With PW91, we obtain for Nb substituting for Hf (site 2 of 2) in Hf2MoWO10 in Cm (1 in 4) a near-Fermi-level density of states (DOS, window half-width ≈ 0.4 eV) of 0.056 states/eV per atom.
With GGA-PBEsol, we obtain for a (010)-oriented surface of monoclinic Al₆As₂PSb₃ in Cm, No. 8 (12.5 Å thick layer) an ionization potential of 4.96 eV.
With DFT-LDA, we obtain for monoclinic BiAsSb₂S₆ in Cm, No. 8 (remark: doubtful: it relaxed to a cell whose proportions differ from the given one's by over 8%) a B_0 of 32 GPa.
With GGA-PBE, we obtain for cubic ordered Ca₀.₂₅Sr₀.₇₅ in Pm-3m, No. 221 a near-Fermi-level density of states (DOS, window half-width ≈ 0.2 eV) of 1.264 states/eV per atom and a mean carrier speed at the Fermi energy of 2.870 10⁵ m/s.
Calculations on a (001)-oriented surface of low cristobalite (SiO₂) (8.9 Å thick layer) with SCAN yield an ionization potential of 8.51 eV. Measurements on SiO2 (amorphous) find an ionisation energy of 9.4 eV.
With DFT-LDA, we obtain for a neutral missing Al atom in a sheet of AlCl₃ (32-atom supercell) a cell spin magnetic moment of 1 μ_B and a largest atomic spin magnetic moment of 0.472 μ_B.
Calculations on rhombohedral ordered AlP₀.₅As₀.₂₅Sb₀.₂₅ in R3m, No. 160 with GGA-PBE yield a B_0 of 67 GPa.
With PBE+D3(BJ), we obtain for a sheet of Sc2Bi2As3I3 in C2/m (2 layers) a mean NN distance of 2.795 Å, a vertical distance between the top and bottom atoms of 16.88 Å and an average spacing between adjacent layers of 9.636 Å.
Calculations on the (010) surface of baddeleyite-type TiO2 in P21/c (7.3 Å film) with GGA-PBEsol yield a mean NN distance of 1.837 Å, a distance between the top and bottom atomic planes of the slab of 6.967 Å and a closest atom–atom distance of 1.807 Å.
Calculations on a 2D sheet of orthorhombic ordered GeS₀.₅Se₀.₅ in Pmc2₁, No. 26 (1L) with DFT-LDA yield an ionization potential of 4.45 eV. When GeS0.5Se0.5 (alloy, Pnma) is measured, the ionisation energy is 5.6 eV (XPS).
With EAM (force field), we obtain for a (100)-oriented surface of orthorhombic NiCo₂Fe₃ in Cmmm, No. 65 (3.9 Å thick layer) a surface energy per unit area of 1.69 J/m2.
With GGA-PBE, we obtain for PtNiSi2 in Pmc21 (remark: doubtful: it includes the strain energy of another functional's geometry) a formation energy of -0.58 eV atom⁻¹.
With GGA-PBEsol, we obtain for the (11-20) surface of Sn2GeSi in R3m (8.6 Å film, hydrogen-capped) a film thickness t between the outermost non-hydrogen atom centers of 6.423 Å and a smallest separation between two non-hydrogen atoms of 2.577 Å.
Calculations on a neutral S-on-Se antisite in Pb2SSe in R-3m (28-atom cell, from the pure elements) with GGA-PBE yield a formation energy E_f of 0.05 eV.
With GGA-PBEsol, we obtain for the neutral As self-interstitial in tetragonal ordered Fe₂Sb₀.₅As₀.₅ in P4mm, No. 99 (24-atom supercell) a max. displacement of host atoms of 1.967 Å.
With EAM (force field), we obtain for a (110)-oriented surface of tetragonal Cu₃Fe in P4/mmm, No. 123 (7.2 Å thick layer) a surface energy per unit area of 1.55 J/m2.
With WC, we obtain for a (001)-oriented surface of rock salt PbSe in Fm-3m, No. 225 (12.4 Å thick layer) an ionization potential of 4.51 eV.
Calculations on a (010)-oriented surface of orthorhombic ordered Ta₀.₅Nb₀.₅ in Cmmm, No. 65 (13.9 Å thick layer) with GGA-PBE yield a near-Fermi-level density of states (DOS, window half-width ≈ 0.2 eV) of 1.282 states/eV per atom.
Calculations on cubic IrNi₃ in Pm-3m, No. 221 with GGA-PBE yield a near-Fermi-level density of states (DOS, window half-width ≈ 0.4 eV) of 1.810 states/eV per atom, a polycrystalline shear modulus in the Voigt-Reuss-Hill approximation of 106.7 GPa, a Hill Young's modulus E_H of 278.3 GPa, a mixing enthalpy (reference states: Ir and Ni, both in space group Fm-3m) of 40.57 meV per atom, a Poisson's ratio (Hill) of 0.305 and an aggregate compressional wave velocity V_P of 5.416 km/s.
With revPBE+D3(BJ), we obtain for a (110)-oriented surface of cubic InN (10.6 Å thick layer) an ionization potential of 5.08 eV.
With MS2, we obtain for a neutral K vacancy in cubic K2SiF6 in Fm-3m (36-atom cell) a cell spin magnetic moment of 1 μ_B and a largest atomic spin magnetic moment of 0.035 μ_B.
Calculations on an Al dopant on a Ge site (site 2 of 2) in monoclinic SnGe₂N₄ in Cc, No. 9 (1 in every 8 substituted) with GGA-PBE yield a cell length a of 6.987 Å, a unit cell dimension b of 10.18 Å, a lattice constant c of 6.113 Å, a mean dopant-site bond length (CN = 4) of 1.921 Å and an atomic volume change ΔΩ/Ω_0 of 0.196 %.
With GGA-PBEsol, we obtain for a neutral In vacancy in InGaAl2O6 in R3 (40-atom cell) a cell spin magnetic moment of 2.999 μ_B and a largest atomic spin magnetic moment of 0.390 μ_B.
With PBE+D3, we obtain for a (110)-oriented surface of tetragonal Al₂CuAg in P4mm, No. 99 (7.9 Å thick layer) a theoretical E_gap of 0.00 eV.
Calculations on Mo substituting for Nb in Tl3NbSe4 in I-43m (1 in 4) with r2SCAN meta-GGA yield a cell spin magnetic moment of 1 μ_B and a largest atomic spin magnetic moment of 0.827 μ_B.
Calculations on a (10-10)-oriented surface of trigonal FeMnTe₂ in P-3m1, No. 164 (3.5 Å thick layer) with AM05 yield a near-Fermi-level density of states (DOS, window half-width ≈ 0.2 eV) of 1.182 states/eV per atom, a spin polarization P close to the Fermi level of -49.03 % and a largest atomic spin magnetic moment of 3.783 μ_B.
Calculations on hexagonal WHfN₂ in P-6m2, No. 187 with PET-OMat-S (machine-learned potential) yield an elastic modulus C44 of 171.3 GPa, a Poisson's ratio (Hill) of 0.243, an aggregate compressional wave velocity V_P of 6.168 km/s, a polycrystalline shear wave velocity of 3.594 km/s and a θ_D^el of 533.4 K.
With GGA-PBEsol, we obtain for a neutral Si vacancy in SnSiO4 in P-421m (24-atom cell) a theoretical maximum bandgap in the neighbourhood of the Fermi energy of 2.122 eV and a theoretical E_LUMO − E_HOMO of 0.000 eV.
With PBEsol+D3(BJ), we obtain for tetragonal InKTe₂ in I4/mcm, No. 140 a formation energy of -0.68 eV atom⁻¹.
Calculations on InAlSeTe in Pm with PBE+D3(BJ) yield a density of 4.901 g/cm3, a mean NN distance of 2.565 Å, a cell length a of 6.983 Å, a unit cell dimension b of 4.015 Å, a lattice constant c of 8.734 Å and a β (conventional cell) of 105.4 deg.
Calculations on a 2D sheet of Ta₃Se₄S₂ with revPBE (remark: doubtful: it includes the strain energy of another functional's geometry) yield a mixing enthalpy ΔH_mix with respect to TaS₂ and TaSe₂ in the same 2D structure of -3.565 meV per atom.
With GGA-PBE, we obtain for a (010)-oriented surface of orthorhombic CdMg₂O₃ in Immm, No. 71 (6.7 Å thick layer) an ionization potential of 4.98 eV.